Simulation summary

* orthorhombic Ca3SeC3 (Cmmm), uniaxially strained by +0.5% along [010]: DFT-HSE06 maximum first-shell bond length around selenium 2.992 Å, average transverse strain -0.061 %
* orthorhombic LiInSSe (I2_12_12_1), uniaxially strained by +1.5% along [100]: DFT-r2SCAN static relative permittivity 8.0
* orthorhombic LaTaN2O (Pmc2_1): DFT-HSE06 calculated bandgap energy 2.08 eV; vs measured: LaTaN2O (C2/m): band gap = 1.99 eV (powder, diffuse reflectance)
* tetragonal LaZnAl2Si (I4mm): DFT-r2SCAN cell volume per atom 19.4 Å³/atom
* CaTaNbO6 (Cm): r2SCAN+rVV10 (remark: doubtful) electron effective mass m* 1.51 m₀
* monoclinic WOBr3 (C2/m), uniaxially strained by -1% along [100]: OFR2 electronic density of states near the Fermi level (within about 0.2 eV) 0.927 states/eV per atom
* orthorhombic Ge3S2Se (Cmcm): r2SCAN+rVV10 cell volume per atom 20.9 Å³/atom
* TiIrCoIn (F-43m): DFT-r2SCAN formation energy -0.50 eV/atom
* tetragonal Pb4CoCuAg2N2 (I4/mmm): DFT-r2SCAN density 9.847 g cm⁻³, nearest-neighbor distance averaged over all atoms 2.404 Å
* monoclinic In3Al3As4Sb2 (Cm): PET-OMat-S (machine-learned potential) formation energy -0.24 eV/atom
* orthorhombic Ga2TaBiO8 (Cmmm): DFT-r2SCAN formation energy -1.98 eV/atom
* hexagonal Ti2Ge (P6_3/mmc): DFT-HSE06 calculated bandgap energy 0.00 eV
* tetragonal TiAuIn2 (P4/mmm), uniaxially strained by -1.2% along [001]: HSE12s+SOC lowest zone-center optical phonon frequency (negative if imaginary) 57.17 cm⁻¹
* tetragonal TiIrRuSn (I-4m2): SevenNet-0 (machine-learned potential) (remark: doubtful: it relaxed to a cell whose proportions differ from the given one's by over 8%) modulus of rigidity (Hill average) 4.39 GPa, polycrystalline Young's modulus (Hill) 13.07 GPa, Poisson's ratio (Voigt–Reuss–Hill average) 0.489, longitudinal wave speed c_L in a polycrystal 4.174 km/s, polycrystalline shear wave velocity 0.606 km/s, θ_D from elastic constants 81.94 K
* trigonal Ta2NbMo3C3 (P3m1): mBEEF electronic density of states near the Fermi level (within about 0.2 eV) 0.352 states/eV per atom
* cubic ZrMoZn4 (F-43m), under biaxial strain of +0.5% in the (111) plane: DFT-r2SCAN lowest zone-center optical phonon frequency (negative if imaginary) 102.0 cm⁻¹
* rhombohedral CaZrP2 (R-3m): DFT-PBEsol density 3.916 g cm⁻³, nearest-neighbor distance averaged over all atoms 2.694 Å, a-axis length 3.802 Å, cell length c 19.64 Å, avg. NN distance at the Ca site (6 neighbors) 2.835 Å
* LaCu2Ga3 (P6/mmm): HSEsol electronic density of states near the Fermi level (within about 0.2 eV) 0.243 states/eV per atom
* orthorhombic C3S2 (Cmce), at 1 GPa: PET-OMAD-S+D3(BJ) (machine-learned potential) (remark: doubtful: it relaxed to a cell whose proportions differ from the given one's by over 8%) cell volume per atom 16.5 Å³/atom
* triclinic Be2ZnCd3Te6 (P1): DFT-r2SCAN harmonic average of the effective mass of holes over crystal directions 0.324 m₀, modulus of rigidity (Hill average) 22.13 GPa, polycrystalline Young's modulus (Hill) 57.37 GPa, maximum zone-centre phonon frequency ω_max of the modelled cell 439.5 cm⁻¹, mixing energy relative to BeCd2Te3 and BeZn2Te3 in the Cc structure 4.525 meV/atom, Poisson's ratio (Voigt–Reuss–Hill average) 0.296
* ZrNbVN3 (P6322): MS-B86bl formation energy -0.96 eV/atom
* Mo3Cu2 (I4/mmm): r2SCAN+SOC cell volume per atom 14.1 Å³/atom
* orthorhombic Li2ZnI4 (Cmmm): PET-OMAD-S+D3(BJ) (machine-learned potential) cell volume per atom 26.1 Å³/atom; vs measured: Li2ZnI4 (Pnma): volume = 31.79 Å³/atom (diffraction)
* orthorhombic BaMg2O3 (Immm), at 8 GPa: DFT-PBEsol lowest zone-center optical phonon frequency (negative if imaginary) 125.1 cm⁻¹, average high-frequency dielectric constant 3.882, orientationally averaged refractive index in the long-wavelength limit 1.970